First-principles data

formula  space group  system  expt.  functional  remark  result
rhombohedral KClF2  R-3m, no. 166  -  -  LDA  doubtful  hole mass (harmonic mean over directions) 3.173 m_e
cubic Ca2LaFeO6  Fm-3m, no. 225  -  -  PBEsol  not the ground state; doubtful: two programs disagree under PBEsol  lowest optical phonon at the zone centre (negative if imaginary) -222.5 cm⁻¹
tetragonal Rh2CuSn  I4/mmm, no. 139  -  -  HSE06  -  density of states within about 0.4 eV of the Fermi level 0.284 states/eV per atom
fcc Cu  -  uniaxial [001] strain of +1%  unstrained Cu (Fm-3m): volume = 11.60 Å³/atom (diffraction)  r2SCAN+D3(BJ)-ATM  -  volume 11.3 Å³ per atom
AgTaO3  R-3c  -  -  r²SCAN  doubtful: two programs disagree under PBEsol  mean lattice thermal conductivity at 300 K 5.173 W/(m K); lattice thermal conductivity across the c axis at 300 K 5.039 W/(m K); lattice thermal conductivity along the c axis at 300 K 5.441 W/(m K); mean lattice thermal conductivity at 300 K with a single isotope of each element 5.180 W/(m K)
trigonal HfMo4Se10  P-3m1, no. 164  -  -  PBEsol+DMFT  -  largest lasting moment of a d shell in the paramagnet 0.183 μB; largest instantaneous moment of a d shell 1.834 μB; mass enhancement of the quasiparticles 1.122
triclinic V2O5  P-1, no. 2  uniaxial [100] strain of +1%  unstrained V2O5 (Pmmn): band gap = 2.34 eV  HSE06+D3(BJ)  -  calculated band gap 3.58 eV
trigonal CaZn5S4Se2  P3m1, no. 156  -  -  PBEsol  -  hole mass (harmonic mean over directions) 0.502 m_e
trigonal SrAg2Se2  P-3m1, no. 164  -  -  PBEsol  -  formation energy -0.86 eV per atom
monoclinic Cs2Mg2CuAgSe4  C2/m, no. 12  -  -  HSE06  -  volume 30.4 Å³ per atom
orthorhombic CaLaRuCu  Amm2, no. 38  -  -  vdW-DF-C09  without LO-TO splitting  highest zone-center phonon 211 cm⁻¹
cubic ScTiFe4  F-43m, no. 216  -  -  r²SCAN  doubtful  density 6.263 g/cm³; mean distance to the nearest neighbour 2.596 Å; lattice constant a 6.947 Å; mean distance from the Sc site to its 16 nearest neighbours 2.912 Å